Fe2P-type Pt2Ge, +0.75% [1-100] uniaxial strain | DFT (PBEsol) | volume 15.2 Å³/atom
beta-MgPd3 (No. 221) | DFT (PBEsol) | volume 14.9 Å³/atom
VOF3 (No. 113) | PBE+D3(BJ) | volume 13.6 Å³/atom; vs lab value: VOF3 (P21/c): volume = 13.02 Å³/atom (183 K, diffraction)
hexagonal diamond Si | DFT (PBEsol) | volume 20.1 Å³/atom; vs lab value: Si (Fd-3m): volume = 20.02 Å³/atom (diffraction)
HfTiW2Mo2 (No. 44), under biaxial strain of -2% in the (001) plane | WC | volume 17.1 Å³/atom
NbZrO4 (No. 115) | MACE-MPA-0 (machine-learned potential) | volume 11.3 Å³/atom
TiMo2SnSe8 (No. 12), -1% [001] uniaxial strain | PET-MAD-S 1.6 (machine-learned potential) | volume 23.5 Å³/atom
GaN, +1% [0001] uniaxial strain | Stillinger-Weber (force field) | volume 11.5 Å³/atom; vs lab value: unstrained GaN (P63mc): volume = 11.52 Å³/atom (diffraction)
InAuCu (No. 74) | PET-MAD-S 1.6 (machine-learned potential) | volume 17.4 Å³/atom
SnGeSb4Te8 (No. 8), under biaxial strain of -1% in the (100) plane | PET-OMAD-S+D3(BJ) (machine-learned potential) | volume 28.7 Å³/atom
eta-AuSn4 (No. 68), under biaxial strain of +1.6% in the (010) plane | PET-OMAD-S (machine-learned potential) | volume 25.1 Å³/atom; vs lab value: unstrained AuSn4 (Aea2): volume = 24.84 Å³/atom (diffraction)
AlTaSe4 (No. 109) | DFT (r2SCAN) | volume 23.3 Å³/atom